Formula  Symmetry  System  Theory  Remark  Result  lab value
orthorhombic Sc4InN5  Immm, No. 71  (010) face, 6.8 Å film  DFT-r2SCAN  -  surface energy γ 1.26 J m⁻²  -
VO2  -  (100) slab, about 11 Å thick  vdW-DF-C09  -  vacuum work function 5.65 eV  -
tetragonal Sc2GaN3  I4/mmm, No. 139  -  DFT (LDA)  doubtful: it includes the strain energy of another functional's geometry  ΔEf -1.61 eV per atom  -
monoclinic MgSnO2  Pm, No. 6  Ga_{Mg} (site 2 of 3), 1 in 6  r2SCAN+D3(BJ)  -  ΔE_sub 3.50 eV  -
cubic double perovskite Ba2MgWO6  -  -  BLYP  -  computed widest band gap in the vicinity of the Fermi level 2.801 eV; computed E_gap (HOMO-LUMO) 2.801 eV  -
orthorhombic MgZr2O5  Cmcm, No. 63  (001) face, 5.2 Å film  DFT-PBEsol  -  computed smallest valence-to-conduction band gap at the same k-point 3.802 eV  -
monoclinic SnPtS2Se2  Pm, No. 6  Sb_{Se} (next to 2 Pt and 1 Sn), 1 in 8  DFT (LDA)  doubtful: it includes the strain energy of another functional's geometry  ΔE_sub 0.53 eV  -
HfSnO4  Cmmm  (100) surface, 10.3 Å film  DFT-PBE  -  surface energy γ 0.97 J m⁻²  -
TiW  Cmmm  (010) surface, 11.3 Å film  DFT-PBEsol  -  density of states N(E) averaged over approximately EF ± 0.2 eV 1.378 states/eV per atom  -
hexagonal BAs  P6_3/mmc, No. 194  2D sheet, 1 layer  HSEsol  -  computed bandgap energy 1.18 eV  bulk BAs (zincblende, F-43m): band gap = 1.83 eV (single crystal, UV-Vis transmission)
trigonal K2PtC2  P-3m1, No. 164  (11-20) face, 7.6 Å film  DFT-PBEsol  -  IP 2.70 eV  -
15R-ZnS  -  -  PBE0  -  computed widest band gap in the vicinity of the Fermi level 4.092 eV; computed E_gap (HOMO-LUMO) 4.092 eV  ZnS (phase not stated): band gap = 3.67 eV
rhombohedral YSc3O6  R3, No. 146  Ti_{Sc} (site 1 of 3), 1 in 12  DFT (LDA)  doubtful: it includes the strain energy of another functional's geometry  ΔE_sub 2.14 eV  -
CrB-type CaSi  -  Ga_{Si}, 25% Ga  SCAN  -  density of states N(E) averaged over approximately EF ± 0.4 eV 0.288 states/eV per atom  -
hcp Li  P63/mmc  -  DFT-PBEsol  -  volume per atom 20.1 Å^3/atom  volume = 21.34 Å³/atom (78 K, diffraction)
trigonal K2PdC2  P-3m1, No. 164  V_{Pd}^0, 30-atom cell, from the pure elements  DFT-r2SCAN  -  formation energy 1.56 eV  -